First-principles data

At the DFT-PBEsol level, Ta5Co in Cmmm shows a density of states N(E) averaged over approximately E_F ± 0.2 eV of 0.893 states/eV per atom.

According to optB88-vdW, Cd substituting for Pd in Ba2SrPd in Immm (11.1% Cd) has a density of states N(E) averaged over approximately E_F ± 0.4 eV of 0.781 states/eV per atom.

At the DFT-r2SCAN level, Y2CrFe3Co2C2 in Fmmm (remark: doubtful: the cell isn't fully relaxed) shows a magnetic moment of 1.0 μ_B/atom.

In the lab, CuSe2Cl (P21/c) shows a band gap of 1.45 eV. According to HSE06+D3(BJ), CuSe₂Cl in P2₁/c has a calculated band gap of 1.6 eV.